Simulation summary

With PBE+D3, we obtain for orthorhombic Sr₂Bi₂O₅ (#62) a volume per atom of 18.9 Å³/atom. Experiment gives Zn2SiO4 (R-3) a volume of 12.52 Å³/atom (diffraction). With BEEF-vdW, we obtain for Zn2SiO4 (R-3) a volume per atom of 13.0 Å³/atom. In experiments on SrCl2 (Fm-3m), a = 6.99 Å (CaF2 type). With vdW-DF-cx, we obtain for fluorite-type SrCl2 (Fm-3m) a cell parameter a of 6.936 Å. With r2SCANh, we obtain for orthorhombic Cs₂Ba₃(P₂O₇)₂ (#19) (at the r2SCAN geometry) a calculated minimum direct band gap of 6.38 eV. In experiments on MgBr2 (P-3m1), a = 3.822, c = 6.269 Å (hexagonal). Calculations on trigonal MgBr₂ (#164) with BLYP (remark: it relaxed far from the starting structure) yield a cell parameter a of 3.960 Å and a cell length c of 11.044 Å. With BLYP, we obtain for cubic MnV₂O₄ (#227) an incompressibility of 159 GPa. Experiment gives ScCl3 (R-3) a formation enthalpy of -943.8 kJ/mol (298 K). Calculations on ScCl3 (R-3) with RPBE yield an E_f of -2.11 eV atom⁻¹. Calculations on Ag2WO4 (Pnn2) with revPBE+D3 (remark: the highest of several in any direction) yield a wavenumber of the LO mode at the zone centre of 860 cm-1. With G₀W₀@HSE06, we obtain for monoclinic CuMnO₂ (#12) (r2SCAN+U relaxed structure) a calculated minimum direct band gap of 2.44 eV. With r2SCAN0, we obtain for V2CAs (P63/mmc) a spin moment at the V site of 0.00 Bohr magnetons. In experiments on CaZn2P2 (P-3m1), a = 4.038, c = 6.836 Å (trigonal P-3m1 Zintl phase, powder X-ray diffraction refinement). Calculations on trigonal CaZn₂P₂ (#164) with HSE06 yield a cell parameter a of 4.038 Å and a cell length c of 6.824 Å. Experimentally, NiS (R3m) has a formation enthalpy of -82 kJ/mol (millerite, 298.15 K). With revPBE+D3, we obtain for millerite (NiS) (remark: D3 may have made this false) an E_f of -0.48 eV atom⁻¹.